DFT results

Formula  Symmetry  System  measured  Theory  Remark  Result
GaB₂N₃  Imm2  (100)-oriented surface, 6.8-Å-thick slab  -  PET-OMat-S (machine-learned potential)  -  surface energy per unit area 1.48 J m⁻²
NbSSe  P6₃mc  -  -  PET-OMAD-S (machine-learned potential)  doubtful: it includes the strain energy of another functional's geometry  formation enthalpy -1.00 eV atom⁻¹
AuCu3-type In₃Sc  -  -  -  WC  doubtful: it includes the strain energy of another functional's geometry  formation enthalpy -0.36 eV atom⁻¹
TiLuO₃Cl  C2/m  (100)-oriented surface, 9.5-Å-thick slab  -  DFT (PBE)  -  surface energy per unit area 0.91 J m⁻²
TlCu₂Te₂  I4/mmm  -  c = 15.21 Å (single crystal, single-crystal X-ray diffraction)  r2SCAN meta-GGA  -  cell length a 4.018 angstrom; c-axis lattice parameter 15.49 angstrom
InLiO₂  R-3m  (11-20)-oriented surface, 9.5-Å-thick slab  -  PBE0@PBE  -  electron affinity (EA) 3.25 eV
C40 TaGe₂  -  (0001)-oriented surface, 9.0-Å-thick slab  -  DFT (PBE)  doubtful: it includes the strain energy of another functional's geometry  surface energy per unit area 1.72 J m⁻²
ZrSiO4  I41/amd  (110) surface, 9.3 Å film  -  DFT-LDA  -  surface energy per unit area 1.53 J m⁻²
GaInAsSb  P3m1  substitutional P on the As site, 1 of 9 replaced  -  DFT-LDA  -  cell length a 4.243 angstrom; c-axis lattice parameter 7.078 angstrom; ⟨d_NN⟩ (dopant site, 4-fold coordination) 2.491 angstrom; relative change in mean atomic volume -0.578 %
TiSi  Cmmm  (100) surface, 7.2 Å film  -  DFT (PBE)  -  work function 3.86 eV
LaNaO₂  -  (110)-oriented film, thickness t ≈ 8 Å  -  HSE06@PBE  -  E_vac − E_VBM 4.43 eV
Cu₂Na₂TeO₆  C2/m  neutral vacancy on the Na sublattice, cell size N_atoms = 33  -  r²SCAN+rVV10  -  M_tot per cell 1 μ_B; largest local magnetic moment (spin contribution) 0.678 μ_B
Pb3Si2C  I-4m2  neutral Pb vacancy (next to 4 Si), 30-atom cell, from the pure elements  -  DFT-LDA  -  ΔE_f -0.19 eV
vacancy-ordered double perovskite HfCs₂Cl₆  -  -  optical gap = 5.6 eV (powder, photoluminescence excitation maximum of the intrinsic 375 nm emission)  HSE06@PBE  -  computed E_g^dir 5.743 eV
Ti₄CaSrBa₂O₁₂  I4/mmm  -  -  DFT (PBE)  -  volume 12.6 Å3/atom
GaAl₄InN₆  P1  -  -  DFT (PBEsol)  -  crystal density 4.591 g/cm^3; avg. NN distance r_NN 1.914 angstrom; cell length a 5.528 angstrom; b-axis lattice constant 5.530 angstrom; c-axis lattice parameter 6.047 angstrom; mean separation ⟨d⟩ between gallium and its 4 closest neighbors 1.970 angstrom
NbTaC₂  P-6m2  substitutional S on the C site (next to 3 Nb and 2 Ta), 1 of 16 replaced  -  DFT (PBE)  -  mean density of states in a window of roughly ±0.4 eV centred on E_F 0.407 states/eV per atom
SnTiO₄  I-4m2  -  -  DFT (PBE)  -  cell length a 3.885 angstrom; c-axis lattice parameter 10.39 angstrom
TiGeO₄  P2₁/c  (001)-oriented surface, 4.9-Å-thick slab  -  rigid-ion Morse (force field)  -  surface energy per unit area 1.82 J m⁻²
Hg₃S₂Se  I-4m2  (100)-oriented surface, 6.3-Å-thick slab  -  SevenNet-0 (machine-learned potential)  -  surface energy per unit area 0.16 J m⁻²
SnSi₇Ge₈  P1  neutral vacancy on the Si sublattice (site 1 of 7), cell size N_atoms = 32  -  DFT (PBE)  -  average outward relaxation of the first-neighbor shell around the defect -0.283 angstrom; maximum atomic displacement in the host lattice 0.485 angstrom
GeSi₃C₃Sn  P3m1  -  -  r2SCAN meta-GGA  -  mean density of states in a window of roughly ±0.4 eV centred on E_F 0.110 states/eV per atom
HfTi2Zr3N4  Cm  -  -  PET-OMat-S (machine-learned potential)  -  volume 13.5 Å3/atom
SnZnCo₂  P4/mmm  -  -  DFT (PBEsol)  -  magnetization M 0.08 Bohr magnetons per atom
Ca4SnPbO8  P2/m  -  -  DFT (PBEsol)  doubtful  directionally averaged hole effective mass (harmonic mean) 2.314 m_e
MnSb₂F₁₂  P-1  isolated sheet, 1 ML  -  rVV10  -  magnetization M 0.33 Bohr magnetons per atom
SnCuO₂  P4mm  isolated sheet, 1 ML  -  r²SCAN+D3(BJ)  doubtful  mean density of states in a window of roughly ±0.2 eV centred on E_F 0.213 states/eV per atom
CdMgO₂  P4/mmm  -  -  DFT (PBEsol)  -  ΔH_mix relative to MgO (Fm-3m) and CdO (Fm-3m) 137.7 meV atom⁻¹
TiS₂  P-3m1  isolated sheet, 5-layer stack  -  DFT-LDA  -  cleaving energy 0.40 J m⁻²
Ga₂O₃  -  (100)-oriented film, thickness of about 12 Å, with substitution of the outermost Ga by In  -  HSE06@PBE  -  computed E_g^dir 3.869 eV
BAlP₂  R3m  -  -  DFT (PBE)  doubtful  computed maximum gap around the Fermi energy 0.595 eV; computed E_gap (HOMO-LUMO) 0.595 eV
ZnYPO  R-3m  (11-20)-oriented surface, 9.6-Å-thick slab  -  DFT (PBEsol)  -  avg. NN distance r_NN 2.265 angstrom; vertical distance between the film's topmost and bottommost nuclei 8.206 angstrom; shortest interatomic distance 2.144 angstrom